Simulation summary

compound, symmetry, method, result, measured
half-Heusler YNiSb, -, PET-OMat-S (machine-learned potential), mean atomic volume 21.4 Å^3/atom, volume = 20.96 Å³/atom (diffraction)
MgAl15P16, #217, PBEsol, a 10.98 angstrom, -